| Crystal | Space group | Case | Method | Remark | Result | experimental value |
|---|---|---|---|---|---|---|
| CuAlNBr | R3m | - | PBE+D3(BJ) | - | mean density of states in a window of roughly ±0.2 eV centred on E_F 0.387 states/eV per atom; mean Fermi velocity ⟨v_F⟩ 3.169 10⁵ m/s | - |
| half-Heusler MnNiSb | F-43m | - | PBE | - | mean density of states in a window of roughly ±0.2 eV centred on E_F 0.251 states/eV per atom; mean Fermi velocity ⟨v_F⟩ 7.951 10⁵ m/s; DOS spin polarization near E_F 94.46 %; maximum atom-resolved spin moment 3.686 μB; direction-averaged Drude plasma frequency 5.018 eV; mean ρ_0 × λ over crystal directions 16.08 10⁻¹⁶ Ω m² | ordered moment 3.85 μB (for Mn, XMCD sum rules); MnNiSb (F-43m): plasma energy 4.46 eV (film, 300 K, IR reflectance) |
| HfPdSe4 | P2/m | biaxial ε_∥ = +3%, (100) plane | LDA (VWN) | doubtful | mean density of states in a window of roughly ±0.2 eV centred on E_F 0.277 states/eV per atom | - |
| Bi2O6RuV | P4/mmm | external pressure of 12 GPa | vdW-DF-C09 | - | mean density of states in a window of roughly ±0.2 eV centred on E_F 0.608 states/eV per atom; DOS spin polarization near E_F 45.88 %; maximum atom-resolved spin moment 0.820 μB | - |
| CrB-type calcium monosilicide | - | - | PBE | - | mean density of states in a window of roughly ±0.2 eV centred on E_F 0.452 states/eV per atom; mean Fermi velocity ⟨v_F⟩ 3.730 10⁵ m/s | - |
| AlPt3 | Pm-3m | on the lattice of MnPt3 | r2SCAN | - | mean density of states in a window of roughly ±0.2 eV centred on E_F 0.670 states/eV per atom; mean Fermi velocity ⟨v_F⟩ 3.937 10⁵ m/s | - |
| Bi2LiNaO6 | Cmmm | - | PBEsol | doubtful | mean density of states in a window of roughly ±0.2 eV centred on E_F 0.090 states/eV per atom | - |
| AuF3Mg | Pm-3m | at the lattice parameters of MgHgF3 | LDA (VWN) | - | mean density of states in a window of roughly ±0.2 eV centred on E_F 0.805 states/eV per atom | - |
| Tl | P63/mmc | - | WC | - | mean density of states in a window of roughly ±0.2 eV centred on E_F 0.410 states/eV per atom; direction-averaged Drude plasma frequency 7.751 eV; intraband plasma energy for polarisation parallel to the basal plane 7.250 eV; c-axis Drude plasma frequency 8.667 eV; mean ρ_0 × λ over crystal directions 10.86 10⁻¹⁶ Ω m²; ab-plane ρ × λ 12.43 10⁻¹⁶ Ω m² | - |
| titanium(III) nitride | - | - | r2SCAN+rVV10 | - | mean density of states in a window of roughly ±0.2 eV centred on E_F 0.403 states/eV per atom; mean Fermi velocity ⟨v_F⟩ 7.331 10⁵ m/s; Hill shear modulus 207.7 GPa; E_Hill 506.9 GPa; c11 638.9 GPa; c12 133.9 GPa | shear modulus 192 GPa (cubic), Young's modulus 340 GPa, C11 631 GPa (cubic), C12 165 GPa (cubic) |
| HgY | Pm-3m | at the lattice parameters of CaHg | PBE | - | mean density of states in a window of roughly ±0.2 eV centred on E_F 1.054 states/eV per atom; mean Fermi velocity ⟨v_F⟩ 3.618 10⁵ m/s; Hill shear modulus 23.78 GPa; E_Hill 61.46 GPa; c11 73.51 GPa; c12 37.29 GPa | - |
| BaPbNb2O6 | P4/mmm | at 10 GPa | TPSS | - | mean density of states in a window of roughly ±0.2 eV centred on E_F 0.281 states/eV per atom | - |
| InGaNAs | R3m | - | PBEsol | - | mean density of states in a window of roughly ±0.2 eV centred on E_F 0.110 states/eV per atom | - |
| Re7Ta3 | P3m1 | - | PBEsol | - | mean density of states in a window of roughly ±0.2 eV centred on E_F 0.921 states/eV per atom | - |
| AsMnPTi | P3m1 | - | PBE | - | mean density of states in a window of roughly ±0.2 eV centred on E_F 0.688 states/eV per atom; mean Fermi velocity ⟨v_F⟩ 2.964 10⁵ m/s; DOS spin polarization near E_F -15.17 %; maximum atom-resolved spin moment 2.614 μB | - |
| CdCuO4Pb2 | P4/mmm | - | LDA+U | - | mean density of states in a window of roughly ±0.2 eV centred on E_F 0.108 states/eV per atom | - |
| Al2NP | P-4m2 | - | r2SCAN+rVV10 | doubtful | mean density of states in a window of roughly ±0.2 eV centred on E_F 0.049 states/eV per atom | - |
| Cd3O2Se | P-3m1 | - | WC | - | mean density of states in a window of roughly ±0.2 eV centred on E_F 0.140 states/eV per atom | - |
| quicksilver | P6/mmm | +1.6% [0001] uniaxial strain | r2SCAN | doubtful | mean density of states in a window of roughly ±0.2 eV centred on E_F 0.155 states/eV per atom | - |
| NaAs | P4/mmm | - | LDA+SOC | - | mean density of states in a window of roughly ±0.2 eV centred on E_F 0.327 states/eV per atom; mean Fermi velocity ⟨v_F⟩ 10.14 10⁵ m/s | - |
| C3Ge2Pb5 | P3m1 | external pressure of 0.5 GPa | optB86b-vdW | - | mean density of states in a window of roughly ±0.2 eV centred on E_F 0.209 states/eV per atom | - |
| FeCo7 | P-6m2 | -0.8% biaxial strain in the (0001) plane | PBEsol | - | mean density of states in a window of roughly ±0.2 eV centred on E_F 0.962 states/eV per atom; DOS spin polarization near E_F -57.39 %; maximum atom-resolved spin moment 2.345 μB; half-trace of the in-plane stress tensor (compression negative) -4.470 GPa | - |
| Mo3Nb | Cmmm | -1% [010] uniaxial strain | PBEsol | - | mean density of states in a window of roughly ±0.2 eV centred on E_F 0.511 states/eV per atom; mean Fermi velocity ⟨v_F⟩ 7.159 10⁵ m/s; strain energy 1.451 meV/atom; longitudinal stress in uniaxial tension (+) or compression (−) -2.917 GPa | - |
| AlPdScZn | F-43m | - | PBE | - | mean density of states in a window of roughly ±0.2 eV centred on E_F 0.430 states/eV per atom; mean Fermi velocity ⟨v_F⟩ 5.352 10⁵ m/s | - |
| C2TaTi | Pmmn | +1.5% shear, axes [001] and [100] | WC | - | mean density of states in a window of roughly ±0.2 eV centred on E_F 0.305 states/eV per atom | - |
| AgTa3W4 | Pm | external pressure of 15 GPa | WC | - | mean density of states in a window of roughly ±0.2 eV centred on E_F 0.676 states/eV per atom | - |
| PtAgCu2 | P2 | on the lattice of NiAgCu2 | PBEsol | - | mean density of states in a window of roughly ±0.2 eV centred on E_F 0.349 states/eV per atom | - |
| AlCu | P-6m2 | -1.5% [0001] uniaxial strain | PBEsol | - | mean density of states in a window of roughly ±0.2 eV centred on E_F 0.251 states/eV per atom; mean Fermi velocity ⟨v_F⟩ 8.433 10⁵ m/s | - |
| post-perovskite calcium iridate | - | external pressure of 12 GPa | optB88-vdW | doubtful | mean density of states in a window of roughly ±0.2 eV centred on E_F 0.647 states/eV per atom; maximum atom-resolved spin moment 0.001 μB | - |
| MoNbSe2Te2 | P-6m2 | external pressure of 4.5 GPa | PBE | doubtful: the average over energy may be far from the value at the Fermi level itself, and can even change the other way | mean density of states in a window of roughly ±0.2 eV centred on E_F 0.786 states/eV per atom | - |
| cubic perovskite SrCoO3 | Pm-3m | -1.6% biaxial strain in the (001) plane | optB88-vdW | - | mean density of states in a window of roughly ±0.2 eV centred on E_F 0.693 states/eV per atom; DOS spin polarization near E_F -75.60 %; maximum atom-resolved spin moment 1.843 μB | unstrained SrCoO3 (cubic perovskite, Pm-3m): ordered moment 2.1 μB (polycrystal, for Co, electrochemical synthesis) |
| YGa3N4 | Cmmm | on the lattice of YSc3N4 | r2SCAN+rVV10 | doubtful | mean density of states in a window of roughly ±0.2 eV centred on E_F 0.072 states/eV per atom | - |